crystal	space group	method	volume [Å³ per atom]	experimental value
orthorhombic CsCuZrSe3	Cmcm	r²SCAN	27	volume 26.32 Å³/atom (153 K, diffraction)